DFT results

Within GGA-PBEsol, ZnMg2O3 in P-3m1, no. 164 is found to have a unit cell dimension a of 2.997 Å and a cell length c of 7.307 Å.
Barium incorporated on the strontium sublattice (Ba_Sr) in Cd5Pt5Sr2 in Amm2, no. 38 (doped with 16.7% barium) was studied in GGA-PBEsol, where its unit cell dimension a equals 9.167 Å, its length of lattice vector b equals 5.693 Å, its cell length c equals 9.491 Å, its average bond length at the dopant site (19 nearest neighbors) equals 3.546 Å and its change in average atomic volume equals 0.566 %.
SnSSe in C2/m, no. 12 was studied in PBE+D3(BJ), where its unit cell dimension a equals 13.48 Å, its length of lattice vector b equals 3.758 Å, its cell length c equals 6.490 Å, its theoretical density equals 5.251 g/cm³, its nearest-neighbor distance averaged over all atoms equals 2.636 Å and its β (conventional cell) equals 117.9 °.
Within GGA-PBE, aluminum incorporated on the silicon sublattice (Al_Si) in Si4GeC3 in P-43m, no. 215 (sublattice concentration 1/16) is found to have a unit cell dimension a of 4.707 Å, an average bond length at the dopant site (4 nearest neighbors) of 2.148 Å and a change in average atomic volume of 0.511 %.
Within GGA-PBEsol, a film, in (11-20) orientation, of KO3Br (thickness ≈ 12 Å) is found to have a unit cell dimension a of 4.395 Å, a length of lattice vector b of 6.493 Å, a nearest-neighbor distance averaged over all atoms of 1.886 Å and a thickness t measured between outermost atomic centres of 10.77 Å.
Ge2Sb4SeTe7 in Cm, no. 8 was studied in r²SCAN+rVV10, where its unit cell dimension a equals 27.93 Å, its length of lattice vector b equals 4.214 Å, its cell length c equals 7.289 Å, its theoretical density equals 6.234 g/cm³, its nearest-neighbor distance averaged over all atoms equals 2.943 Å and its β (conventional cell) equals 94.91 °.
potassium tetrachloroferrate(III) in P21/c, no. 14 was studied in r²SCAN, where its unit cell dimension a equals 7.306 Å, its length of lattice vector b equals 9.903 Å and its cell length c equals 12.14 Å.
Within r²SCAN, Zr substituting for Nb in TaNb2Co3 in P4/mmm (1 in 8) is found to have a unit cell dimension a of 3.086 Å, a cell length c of 9.272 Å, an average bond length at the dopant site (8 nearest neighbors) of 2.721 Å and a change in average atomic volume of 0.967 %.
Cd3TeS2 in Cm was studied in r²SCAN, where its unit cell dimension a equals 7.458 Å, its length of lattice vector b equals 12.97 Å and its cell length c equals 7.040 Å.
Within PBE+D3(BJ), tellurium incorporated on the iodine sublattice (Te_I) in lutetium oxyiodide in P4/nmm, no. 129 (sublattice concentration 1/8) is found to have a unit cell dimension a of 3.832 Å, a cell length c of 9.125 Å, an average bond length at the dopant site (17 nearest neighbors) of 3.755 Å and a change in average atomic volume of -0.650 %.
Within GGA-PBEsol, HgCd3S4 in P3m1, no. 156 is found to have a unit cell dimension a of 4.140 Å and a cell length c of 13.47 Å.
ilmenite sodium bismuthate was studied in r²SCAN, where its unit cell dimension a equals 5.587 Å, its cell length c equals 15.90 Å, its theoretical density equals 6.490 g/cm³, its nearest-neighbor distance averaged over all atoms equals 2.146 Å and its minimum atomic pair distance r_min equals 2.094 Å. As measured, NaBiO3 (R-3) has a = 5.567, c = 15.989 Å (neutron powder diffraction) and a density of 6.5 g/cm³ (given as relative density).
SnCuAg2 in P21/m, no. 11 was studied in GGA-PBEsol, where its unit cell dimension a equals 4.879 Å, its length of lattice vector b equals 4.569 Å, its cell length c equals 6.022 Å, its theoretical density equals 9.846 g/cm³, its nearest-neighbor distance averaged over all atoms equals 2.740 Å and its β (conventional cell) equals 90.15 °.
Within GGA-PBE, Al10MoW in P312, no. 149 is found to have a unit cell dimension a of 4.916 Å and a cell length c of 8.887 Å.
Cd substituting for Mg in MgCuAl2 in Cmcm (1 in 12) was studied in r²SCAN, where its unit cell dimension a equals 3.982 Å, its length of lattice vector b equals 9.228 Å, its cell length c equals 7.078 Å, its average bond length at the dopant site (13 nearest neighbors) equals 2.993 Å and its change in average atomic volume equals 0.255 %.
NbTaO5 in Pmc21, no. 26 was studied in GGA-PBEsol, where its unit cell dimension a equals 3.784 Å, its length of lattice vector b equals 7.333 Å and its cell length c equals 6.195 Å.